DFT results

DFT-r2SCAN predicts that the (100) surface of PdCd (P4/mmm) has a work function of 4.0 eV.
r2SCAN+rVV10, without spin-orbit coupling, over all directions gives ZnSe a mean electron effective mass of 0.13 m_e. In the lab, it shows an electron mass of 0.16 m_e (298 K, density-of-states).
the study of doping limits (r2SCAN, against HSE06's band edges) gives Ca<sub>2</sub>Ge (Pnma) a n-type doping limit below the conduction-band bottom of -0.568 eV and a p-type doping limit above the valence-band top of -0.70 eV.
DFT-r2SCAN gives beta-K2SO4-type Ba<sub>2</sub>SiO<sub>4</sub> a volume of 16 Å³/atom. Measurements on it find a volume of 15.84 Å³/atom (diffraction).